Computed values

rhombohedral GaYO3 (space group R-3c, no. 167) by SCAN+rVV10 -> CBM effective mass 0.52 m0
trigonal ZrP2O6F2 (space group P-3m1, no. 164) by rVV10 -> elastic modulus C33 17.30 GPa, elastic modulus C44 26.66 GPa, VRH Poisson's ratio 0.192
LiZrNiIn (space group F-43m), neutral In-on-Ni antisite, 32-atom cell by r²SCAN (remark: doubtful: the moment doesn't fit the electron count, so bands are partly filled on this k-mesh) -> total spin moment ms of the cell 1.717 Bohr magnetons, maximum atom-resolved spin moment 0.165 Bohr magnetons
orthorhombic Zn2NI (space group Pnma, no. 62) by vdW-DF3-opt2 -> calculated largest spacing between adjacent energy levels near the Fermi level 1.672 eV, calculated gap between the highest occupied and lowest unoccupied levels 1.672 eV
hexagonal Ru2ZrBa3O9 (space group P63/mmc, no. 194) by PBEsol+DMFT -> highest long-lived on-site d-electron moment in the paramagnetic (PM) phase 0.978 Bohr magnetons, maximum equal-time d-shell moment 1.681 Bohr magnetons
hexagonal LaSF (lanthanum fluoride sulfide) (space group P63/mmc, no. 194), neutral S self-interstitial, cell size N_atoms = 24 by DD-r2SCANH -> calculated largest spacing between adjacent energy levels near the Fermi level 3.106 eV, calculated gap between the highest occupied and lowest unoccupied levels 3.106 eV; vs experimental value: undoped LaSF (P4/nmm): band gap = 2.8 eV (optical absorption edge)
(11-20)-oriented hexagonal AuSrAs surface (space group P-6m2, no. 187), film 4.4 angstroms in thickness by HSE -> calculated min. direct gap 0.579 eV
Ba2AuGa3Al4 (space group P-4m2), neutral Al-on-Ga antisite (5-fold site), 30-atom cell by GGA-PBEsol -> density of electronic states g(E) within roughly 0.4 eV on either side of the Fermi level 0.363 states/eV per atom